Simulation summary

At the DFT (r2SCAN) level, the (010) face of Cd$_{3}$Se$_{2}$S (space group Cc, no. 9) (remark: on (010), nearest to Cd and S) shows a barrier to splitting gaseous H2 in r2SCAN of 1.1 eV, a barrier to splitting adsorbed H2 in r2SCAN of 1.16 eV, a transition-state energy for splitting H2 in r2SCAN of 1.10 eV and an energy of H2's fragments side by side in r2SCAN of 0.74 eV.
According to DFT (r2SCAN), Nd2Cu3Ga5 (space group P-4m2) has a density of 7.62 g/cm³, an energy above competing phases of 23 meV/atom and a states at Fermi level of 0.34 per eV per atom.
At the the study of doping limits (r²SCAN+rVV10, against HSE06's band edges) level, cassiterite (SnO$_{2}$) shows a p-type doping limit above the valence-band top of 0.47 eV and a n-type doping limit below the conduction-band bottom of -2.51 eV.
At the DFT (r2SCAN) level, Tl3TaSe2S2 (space group Fmm2) shows a formation energy of -0.77 eV/atom.
At the DFT (r2SCAN) level, the (321) face of Sn$_{4}$Ni$_{3}$Th$_{3}$ (space group I$\bar{4}$3d, no. 220) (spin-restricted) shows a surface energy of 1.27 J/m2.
At the DFT (r2SCAN) level, the (210) surface of W3Al (space group Pm-3n) shows a surface energy of 3.22 J/m2.
At the HSE06, as a correction to r²SCAN+rVV10 level, the (201) face of α-V$_{2}$CoO$_{6}$ shows an ionisation energy by HSE06 of 8.73 eV and an electron affinity by HSE06 at the most stable face of 5.73 eV.
According to the study of a defect (r²SCAN, against HSE06's band edges), Zn on Ga's site in Ga3SiCN3 (space group Pm) has a dopant's formation energy in mid-gap of 1.20 eV.
According to r²SCAN0, Hf$_{4}$BeSr$_{23}$O$_{32}$ (space group Cm, no. 8) has an electronic permittivity of 3.06, a lowest optical vibration at Γ of 67 cm⁻¹ and a highest vibration at Γ, with the longitudinal shift of 884 cm⁻¹.
According to hybrid DFT (HSE06), Ta$_{6}$LiO$_{15}$ (space group Pmc2$_{1}$, no. 26) has a density of 7.59 g/cm³ and an energy above competing phases of 80 meV/atom.
At the r²SCAN+rVV10 level, YTc2 (space group P63/mmc) shows a volume of 18.2 Å³/atom. Measurements on it find a volume of 18.43 Å³/atom (diffraction).
At the r²SCAN+rVV10 level, Gd3CuO6 (space group P-1) shows an elongation of the equilibrium shape of 1.04, a flatness of the equilibrium shape of 1.19, a share of the equilibrium shape on its main form of face of 31 %, a mean surface energy of the equilibrium shape of 1.312 J/m² and a formation energy of a 5 nm particle of -2.878 eV per atom.
At the DFT (r2SCAN) level, BaGe (space group Cmcm, no. 63) shows a formation energy of -0.72 eV/atom.
According to r²SCAN+rVV10, a neutral In vacancy in KInTe2 (space group I4/mcm) has a change of the net moment by a vacancy of 1 μB.
According to DFT (PBEsol), V$_{15}$Nb$_{16}$TeO$_{80}$ (space group Cm, no. 8) (remark: the magnetic order is undecided) has a largest atomic moment of 0.21 μB and a magnetisation of 0.01 T.
According to r²SCAN+rVV10, the (102) face of SnAl$_{2}$Te (space group I$\bar{4}$2d, no. 122) has a surface energy of 0.71 J/m2.
According to DFT (r2SCAN), Zr$_{3}$MgC$_{2}$ (space group P6$_{3}$/mmc, no. 194) has a magnetic moment of 0.00 μB/atom.
At the r²SCAN+rVV10 level, a neutral copper vacancy in CuYTe$_{2}$ (space group P3m1, no. 156) shows a change of the net moment by a vacancy of 0.00 μB.
At the HSE06+D3 level, MgCd2ZnTe4 (space group I-4) shows a calculated least direct gap of 2.28 eV, a calculated band gap with spin-orbit coupling of 1.98 eV, a density of 5.43 g/cm³ and an energy above competing phases of 22 meV/atom.
According to the study of a defect (r²SCAN, against HSE06's band edges), silver at an interstitial site in Ba$_{6}$Ge$_{2}$O (space group P2$_{1}$/c, no. 14) has a defect's formation energy in mid-gap, under the growth that favours it of 1.04 eV and an interstitial's formation energy in mid-gap, from its element of 0.51 eV.
At the DFT (r2SCAN) level, Sc2AsSe (space group R-3m) shows a formation energy of -1.76 eV/atom.
At the r²SCAN, harmonic level, KSbTeO6 (space group Imma) shows a lowest optical phonon at Γ (negative if imaginary) by r2SCAN of 32 cm⁻¹, a highest phonon at Γ without the LO shift by r2SCAN of 859 cm⁻¹, a lowest phonon among the waves that double the cell (negative if imaginary) by r2SCAN of -25 cm⁻¹, a most imaginary phonon (negative, or 0 if there is none) by r2SCAN of -25 cm⁻¹ and a top of the phonon spectrum by r2SCAN of 881 cm⁻¹.
At the DFT (r2SCAN) level, Sc$_{6}$S$_{5}$ (space group C2/m, no. 12) shows a formation energy of -1.93 eV/atom.
According to hybrid DFT (HSE06), La$_{3}$Si$_{2}$O (space group Cmmm, no. 65) has a calculated band gap of 0.00 eV.